DFT results

We ran PET-MAD-S 1.6+D3(BJ) (machine-learned potential) on NaCu2PSe4 (I-42m) and found that its shear modulus (Hill average) is 14.13 GPa, its Young's modulus (Hill average) is 38.79 GPa, its elastic constant C11 is 78.83 GPa, its elastic constant C12 is 50.96 GPa, its elastic constant C13 is 45.76 GPa and its elastic constant C33 is 46.99 GPa. When brookite TiO2 (Pbca) is calculated with DFT-HSE06, the lattice constant a is 5.126 Å, the lattice constant b is 9.156 Å, the lattice constant c is 5.429 Å, the density is 4.164 g/cm³, the mean distance to the nearest neighbour is 1.874 Å and the shortest distance from Ti to its first shell of neighbours is 1.853 Å. In the lab, it shows a = 5.145, b = 9.184, c = 5.447 Å (diffraction, on the paper's own axes) and a density of 4.17 g/cm³ (brookite, given as relative density). We ran PET-OMAD-S+D3(BJ) (machine-learned potential) on In2GaAl3P6 (P-4m2) and found that its elastic constant C44 is 47.29 GPa, its Poisson's ratio (Hill average) is 0.305, its Vickers hardness (empirical estimate) is 5.495 GPa, its longitudinal speed of sound in a polycrystal is 5.942 km/s, its transverse speed of sound in a polycrystal is 3.149 km/s and its elastic Debye temperature is 377.7 K. We ran r2SCAN+D3(BJ) on Ca2SCl2 (P-3m1) (remark: without LO-TO splitting) and found that its highest zone-center phonon frequency is 297 cm-1. When BiCuSeO (P4/nmm) (-0.75% biaxial strain in the (001) plane) is calculated with DFT-r2SCAN, the lowest optical phonon at the zone centre (negative if imaginary) is 44.81 cm⁻¹. We ran DD-RSH-CAM on AgAlS2 (C2/c) and found that its calculated smallest direct gap is 3.960 eV. Experimentally, AgAlS2 (chalcopyrite, I-42d) has a band gap of 3.13 eV. When Sn2OFBr (Cmme) ([010]–[001] shear strain: +1.8%) is calculated with mBEEF, the calculated band gap is 2.24 eV. We ran RPA@r2SCAN on Mg2SeTe (P3m1) and found that its formation energy is -1.28 eV/atom. When PtZn3 (P63/mmc) is calculated with PET-MAD-S 1.6 (machine-learned potential), the shear modulus (Hill average) is 51.15 GPa, the Young's modulus (Hill average) is 134.4 GPa, the elastic constant C11 is 195.9 GPa, the elastic constant C12 is 84.16 GPa, the elastic constant C13 is 83.45 GPa and the elastic constant C33 is 191.0 GPa. We ran DFT-PBEsol on SrMgIn2Zn2 (P-3m1) and found that its bulk modulus is 47 GPa. When Rb2NbSeBr5 (I4mm) is calculated with DFT-PBEsol, the volume is 31.6 Å³/atom. We ran DFT-HSE06 on alpha-MgH2 (P42/mnm) and found that its calculated band gap is 4.93 eV. When B2 PdIn (under biaxial strain of -2% in the (111) plane) is calculated with DFT-PBEsol (remark: without LO-TO splitting), the highest zone-center phonon frequency is 166 cm-1. When Pt2FePd5 (I4/mmm) is calculated with DFT-HSE06, the volume is 14.8 Å³/atom. When BaMgCu (P4/nmm) is calculated with DFT-HSE06, the bulk modulus is 12 GPa. We ran DFT-PBEsol on Ba2P2O7 (C2/m) and found that its lowest optical phonon at the zone centre (negative if imaginary) is -45.70 cm⁻¹, its mean electronic relative permittivity is 2.824 and its long-wavelength refractive index (mean over directions) is 1.681. We ran DFT-HSE06 on TaTi2 (Cmmm) and found that its calculated band gap is 0.00 eV. When CaS3 (Aea2) is calculated with DFT-r2SCAN, the lowest optical phonon at the zone centre (negative if imaginary) is -51.07 cm⁻¹. We ran DFT-PBEsol on Pt2CuAl (Pmmm) and found that its bulk modulus is 220 GPa. We ran DFT-HSE06 on Y3AsTe2 (P-3m1) (-0.75% biaxial strain in the (0001) plane) and found that its calculated band gap is 0.00 eV. We ran r2SCAN+D3(BJ) on ZrS2 (R-3m) (under biaxial strain of -0.5% in the (0001) plane) and found that its energy relative to the unstrained cell is 0.601 meV/atom and its mean in-plane stress, positive in tension is -0.847 GPa. We ran DFT-PBEsol on BaCuO2 (Cmcm) and found that its volume is 15.8 Å³/atom. When BaCaAg2P2 (P-3m1) is calculated with evGW0@r2SCAN, the calculated band gap is 0.27 eV. We ran vdW-DF3-opt2 on GaBAl4N6 (Cm) and found that its mean electron effective mass is 0.39 m_e.